First-principles data

lithium silver selenide LiAgSe in P4/nmm, No. 129 by PBE+D3(BJ) -> volume 17.4 Å³/atom
marcasite-type RuAs2 in Pnnm, +0.75% uniaxial strain along [010] by GGA-PBEsol -> d_max from Ru to its first coordination shell 2.470 angstrom, mean lateral strain ε_lat -0.139 %
iron cobalt tungsten oxide FeCoW₂O₈ in P2, No. 3, +3% equibiaxial strain in (001) by GGA-PBE -> volume 11.6 Å³/atom
Co3Ir in Pmm2, +3% biaxial strain in the (001) plane, other dimensions held by GGA-PBE -> average nearest-neighbour interatomic distance 2.568 angstrom, shortest Co nearest-neighbour distance 2.549 angstrom, d_max from Co to its first coordination shell 2.688 angstrom
niobium cobalt germanide NbCo₂Ge in Fm-3m, No. 225, under 8 GPa pressure by CHGNet 0.3.0 (machine-learned potential) -> volume 12.8 Å³/atom
brannerite-type MnV₂O₆ in C2/m, No. 12, -2% equibiaxial strain in (010) by GGA-PBEsol -> max. atomic spin moment m_s 4.084 μ_B, strain energy per atom 4.770 meV atom⁻¹, mean in-plane stress (negative in compression) -3.493 GPa
ordered W₀.₅Mo₀.₅O₃ in P6/mmm, No. 191 by PET-OMat-S (machine-learned potential) -> bulk modulus 161 GPa
VPS4, sheet by r2SCAN+rVV10 -> workfunction 5.11 eV
AgIn intermetallic in P2/m, No. 10 by r²SCAN (remark: doubtful) -> ΔE vs. R-3m order -9.324 meV atom⁻¹
Sc2O3 in R3m, -1.2% uniaxial strain along [11-20] by GGA-PBEsol -> volume 12.0 Å³/atom; vs lab value: unstrained Sc2O3 (Ia-3): volume = 11.89 Å³/atom (296 K, diffraction)
barium copper phosphide BaCuP in P6₃/mmc, No. 194 by GGA-PBE -> volume 23.6 Å³/atom
TiWRuCu intermetallic in P4mm, No. 99 by PET-OMat-S (machine-learned potential) -> E_f 0.05 eV per atom
cobalt hafnium germanide Co₄Hf₄Ge₇ in I4/mmm, No. 139, +0.5% equibiaxial strain in (001) by GGA-PBE -> out-of-plane strain ε_⊥ for the (001) orientation -0.257 %
thallium lead bromide TlPbBr₃ in Pm-3m, No. 221 by revPBE+D3(BJ) -> orientationally averaged effective hole mass (harmonic average) 0.124 m_0, G_Hill 8.68 GPa, VRH Young's modulus 23.12 GPa, C11 57.89 GPa, C12 5.47 GPa
ordered KTa₀.₅Nb₀.₅O₃ in P4/mmm, No. 123, ε_[001] = -2.4%, uniaxial by GGA-PBE -> lowest zone-center optical phonon frequency (negative if imaginary) -234.9 cm⁻¹
barium zirconium lead oxide Ba₃ZrPb₂O₉ in P4/mmm, No. 123 by MACE-MPA-0 (machine-learned potential) -> volume 16.1 Å³/atom
Li1 O4 Rb1 S1 in P6₃, No. 173 by MACE-MPA-0 (machine-learned potential) -> E_f -2.06 eV per atom
Ag₃Bi intermetallic in Pm-3m, No. 221 by GGA-PBE -> volumetric mass density 10.51 g/cc, average nearest-neighbour interatomic distance 3.099 angstrom, lattice parameter a 4.382 angstrom, mean distance between the bismuth site and the 12 closest atoms 3.099 angstrom
Mo₂Pt₃Pd intermetallic in Pmm2, No. 25, +1% equibiaxial strain in (001) by r²SCAN -> computed band gap 0.00 eV
half-Heusler ScPdSb in F-43m, +2.25% biaxial strain in the (110) plane by SevenNet-l3i5+D3(BJ) (machine-learned potential) -> lowest zone-center optical phonon frequency (negative if imaginary) 161.0 cm⁻¹
Li2 Mn1 O4 Si1 in Fmm2, No. 42, +1% (100) biaxial strain, out-of-plane dimension fixed by GGA-PBEsol -> magnetic moment 0.00 μB per atom
L10 MnPd, sheared by +3% between the [100] and [001] axes by WC -> average DOS within approximately ±0.4 eV of the Fermi level 0.481 states/eV per atom, max. atomic spin moment m_s 3.810 μ_B; vs lab value: unstrained MnPd (CuAuI type, P4/mmm): ordered moment = 4.4 μB (for Mn, 298 K, neutron diffraction)
CdI2-type HfS₂, ε_[1-100] = +2%, uniaxial by PBE+D3(BJ) -> lowest zone-center optical phonon frequency (negative if imaginary) 147.1 cm⁻¹, relative permittivity ε_r (electronic contribution, averaged over directions) 8.822, n_avg (long-wavelength limit, mean over directions) 2.970; vs lab value: unstrained HfS2 (CdI2 type, P-3m1): electronic permittivity = 6.2 (in the basal plane, 298 K, infrared reflectance); unstrained HfS2 (P-3m1): refractive index = 2.49
Li2 O6 Sb1 Ta1 in R3, No. 146 by LDA -> θ_D from the mean sound velocity 607.5 K
ordered Ti₀.₅Zr₀.₅SiO₄ in I-4m2, No. 119 by SevenNet-l3i5 (machine-learned potential) -> E_f -2.92 eV per atom
ZrCd₂ intermetallic in I4/mmm, No. 139, +3% equibiaxial strain in (001) by GGA-PBE -> volume 22.0 Å³/atom
PbSn intermetallic in Pm-3m, No. 221 by r²SCAN (remark: doubtful) -> average band velocity magnitude at E_F 12.05 10⁵ m/s, relative total energy (P4/mmm phase taken as zero) -4.59 meV atom⁻¹
Zn2SSe in P3m1, +2% biaxial strain in the (11-20) plane by PET-OMat-S (machine-learned potential) -> volume 22.5 Å³/atom
AlSb in F-43m, +3% biaxial strain in the (001) plane, other dimensions held by r²SCAN -> orientationally averaged effective hole mass (harmonic average) 0.171 m_0, strain energy per atom 19.53 meV atom⁻¹, mean in-plane stress (negative in compression) 3.342 GPa; vs lab value: unstrained AlSb (F-43m): hole mass = 0.39 m_e
β′-AgZn in Pm-3m, No. 221, ε_[111] = +0.5%, uniaxial by GGA-PBE -> volume 16.2 Å³/atom; vs lab value: unstrained AgZn (Pm-3m): volume = 15.72 Å³/atom (diffraction)
ordered Cd₀.₅Zn₀.₅Se in R3m, No. 160 by LDA -> lattice parameter a 4.089 angstrom, c-axis length 20.25 angstrom, volumetric mass density 5.706 g/cc, average nearest-neighbour interatomic distance 2.464 angstrom, shortest Cd nearest-neighbour distance 2.572 angstrom, d_max from Cd to its first coordination shell 2.597 angstrom
L12 Pd₃Fe in Pm-3m, No. 221, +2.4% (001) biaxial strain, out-of-plane dimension fixed by GGA-PBEsol -> average DOS within approximately ±0.2 eV of the Fermi level 0.948 states/eV per atom, average band velocity magnitude at E_F 2.897 10⁵ m/s, spin polarization near the Fermi level -48.33 %, max. atomic spin moment m_s 3.292 μ_B, strain energy per atom 19.73 meV atom⁻¹, mean in-plane stress (negative in compression) 8.993 GPa; vs lab value: unstrained Pd3Fe (AuCu3 type, Pm-3m): ordered moment = 2.73 μB (for Fe, literature value, atomic order possibly incomplete)